Computed values

r2SCANh gives Cu$_{15}$IrB$_{16}$S$_{32}$ [P-4, no. 81] a calculated band gap of 1.49 eV. r²SCAN gives RhPtSiAs [Pmn2$_{1}$, no. 31] a calculated band gap of 0.00 eV. r2SCAN+U gives ZnMnO$_{2}$ [R-3m, no. 166] a volume of 10.3 Å³/atom. r²SCAN gives Ba$_{2}$Y$_{2}$Si$_{2}$O$_{9}$ [P2$_{1}$/c, no. 14] an energy of formation of -3.44 eV/atom. r²SCAN gives the (100) face of Ca$_{7}$Nb$_{2}$O$_{12}$ [P2/c, no. 13] a surface energy of 0.86 J/m2. HSE06 predicts that BiMgTeI$_{3}$ [P3m1, no. 156] has a calculated least direct gap of 2.34 eV and a calculated band gap with spin-orbit coupling of 0.88 eV. PET-MAD gives the (10-10) face of ReB2-type ruthenium diboride [P6$_{3}$/mmc, no. 194] an adsorption energy of whole H2 by a learned potential, which relaxed the structures of -0.60 eV. r²SCAN predicts that the (110) face of BaPdPt$_{2}$ [Cm, no. 8] has a surface energy of 1.15 J/m2. r²SCAN predicts that MgCdNiO$_{4}$ [Imma, no. 74] has a volume of 11.1 Å³/atom. r2SCAN+rVV10 gives rock-salt SnTe [Fm-3m] a volume of 31.7 Å³/atom. When it is measured, the volume is 31.45 Å³/atom (diffraction). r²SCAN predicts that Sn$_{2}$P$_{2}$Se$_{6}$ (tin selenohypodiphosphate) [R-3, no. 148] has an energy of formation of -0.26 eV/atom. r²SCAN gives Ti2Mo2GeC3 [P63/mmc] a volume of 11.6 Å³/atom. r2SCAN+U predicts that the (10-17) surface of NiAlCrGeO6 [R3] (remark: may be polar) has a surface energy of 1.68 J/m2. r2SCAN+rVV10 predicts that Ag$_{3}$SF [P1, no. 1] has a density of 7.54 g/cm³ and a cohesive energy of 3.26 eV/atom. the study of a defect (r2SCAN, against HSE06's band edges) gives copper in an interstitial position in kyanite (Al$_{2}$SiO$_{5}$) a defect's formation energy in mid-gap, under the growth that favours it of 3.97 eV and a mid-gap cost of interstitial Cu from its element of 3.97 eV. GGA-PBEsol gives Ni2Ge2P [P21/m] a net moment of 0.00 μB/atom.